Simulation summary

Q: What does DFT-PBEsol give for the (10-10) surface of wurtzite InN in P63mc (12.3 Å film)?
A: The theoretical band gap is 0.22 eV.
Experiment gives bulk InN (P63mc) a band gap of 0.7 eV (300 K, direct).

Task: estimate the DFT-PBE result for ordered In0.5Ga0.5BSb2 in Cm.
Answer: theoretical band gap 0.00 eV

Task: estimate the r²SCAN+rVV10 result for the (1 0 0) face of lead tin selenide PbSn4Se5 in I4/mmm (4.2 Å slab).
Answer: theoretical band gap 1.38 eV

Task: estimate the DFT-PBEsol result for the (100) surface of IrNiGaBi in Pmn21 (5.9 Å film).
Answer: theoretical band gap 0.00 eV

Q: What does DFT-PBE give for ScAlO3 perovskite(0 0 1) surface in Pnma (4.9 Å slab)?
A: The theoretical band gap is 3.38 eV.

Task: estimate the RPBE result for ordered Ta0.5Nb0.5(1 1 0) surface in Pm-3m (7.0 Å slab).
Answer: theoretical band gap 0.00 eV

Q: What does DFT-HSE06 give for a two-dimensional crystal of TiPBr in P3m1 (N = 3 layers)?
A: The theoretical band gap is 0.73 eV.

Task: estimate the DFT-PBEsol result for Mn3Fe intermetallic in Pm-3m.
Answer: theoretical band gap 0.00 eV

Task: estimate the WC result for Cu2AlBSe4 in I-4.
Answer: theoretical band gap 1.48 eV

Task: estimate the HSE06@PBE result for MoSSe in Pm.
Answer: theoretical band gap 1.12 eV
In the lab, MoSSe (P3m1) shows an optical gap of 1.68 eV (film, 1 layer, photoluminescence).

Q: What does DFT-PBEsol give for Sc2GeSiO7 in Cm?
A: The theoretical band gap is 4.51 eV.

Q: What does DFT-HSE06 give for a two-dimensional crystal of GeBi2Te4 in R-3m (thickness 1 layer)?
A: The theoretical band gap is 1.40 eV.
Experiment gives bulk GeBi2Te4 (R-3m) a band gap of 0.23 eV.

Q: What does PBE+D3(BJ) give for a sheet of InSe?
A: The theoretical band gap is 1.70 eV.

Task: estimate the PW91 result for a film with its surfaces parallel to the (11-20) planes of zirconium tungsten carbide ZrWC2 (approximately 9 Å thick, indexed in the ordered unit cell, with Mo on the outermost W sites).
Answer: theoretical band gap 0.00 eV

Task: estimate the DFT-PBEsol result for CaBrCl(1 1 0) surface in P2/m (14.2 Å slab).
Answer: theoretical band gap 4.53 eV

Q: What does vdW-DF-cx give for the (0 1 0) face of tantalum oxide Ta2O5 in Cmmm (19.7 Å slab)?
A: The theoretical band gap is 0.82 eV.
As measured, bulk Ta2O5 (phase not stated) has a band gap of 4.0 eV.

Task: estimate the DFT-PBEsol result for the (1 1 0) face of gallium arsenide GaAs (14.1 Å slab).
Answer: theoretical band gap 0.70 eV
As measured, bulk GaAs (ZnS type, F-43m) has a band gap of 1.35 eV (298 K).

Q: What does HSE03 give for ordered Mg0.5Zn0.5O(1 1 0) surface in P4/mmm (6.4 Å slab)?
A: The theoretical band gap is 2.54 eV.
Experiment gives Mg0.5Zn0.5O (alloy) a band gap of 4.5 eV (film).

Task: estimate the PW91 result for Pt3Ge2 in Cmcm.
Answer: theoretical band gap 0.00 eV

Q: What does DFT (LDA) give for ScAlGa intermetallic in Imma?
A: The theoretical band gap is 0.00 eV.

Task: estimate the rVV10 result for rock-salt PbSe(1 1 0) surface (4.4 Å slab).
Answer: theoretical band gap 1.41 eV
Experiment gives bulk PbSe (halite, Fm-3m) a band gap of 0.26 eV (298 K).

Q: What does DFT (LDA) give for In2GaAsP2(0 1 0) surface in Cc (18.5 Å slab)?
A: The theoretical band gap is 0.78 eV.

Task: estimate the optB88-vdW result for antifluorite Mg2Sn(1 1 1) surface (7.8 Å slab).
Answer: theoretical band gap 0.41 eV
When bulk Mg2Sn (antifluorite, Fm-3m) is measured, the band gap is 0.21 eV (298 K).

Q: What does revPBE give for the yttrium gallium oxide YGaO3 in R-3c?
A: The theoretical band gap is 3.40 eV.

Task: estimate the SCAN result for Sn3SiGe2C2 in P3m1.
Answer: theoretical band gap 0.00 eV

Q: What does PBE0@PBE give for the (0 1 0) face of hafnium tin oxide HfSnO4 in P21/m (5.2 Å slab)?
A: The theoretical band gap is 3.87 eV.

Q: What does DFT-r2SCAN give for a two-dimensional crystal of ZrSnS2Se2 (remark: doubtful: the gap is so narrow that the bands may be crossed or inverted)?
A: The theoretical band gap is 0.11 eV.

Task: estimate the WC result for ordered CdSe0.5Te0.5(1 0 0) surface in P4/nmm (6.3 Å slab).
Answer: theoretical band gap 0.00 eV

Q: What does DFT-PBE give for a sheet of AlN?
A: The theoretical band gap is 2.97 eV.

Q: What does HSE06@PBE give for HInO2 in Pmn21?
A: The theoretical band gap is 3.58 eV.
In experiments on it, the optical gap is 3.7 eV (at an unstated temperature, by diffuse reflectance, on a powder).

Task: estimate the DFT-PBE result for the (010) surface of Au2O3 in Fdd2 (13.0 Å film).
Answer: theoretical band gap 0.23 eV

Task: estimate the DFT-PBEsol result for a film with its surfaces parallel to the (100) planes of hafnium oxide HfO2 (about 8 Å thick, with selenium in place of the outermost oxygen).
Answer: theoretical band gap 0.78 eV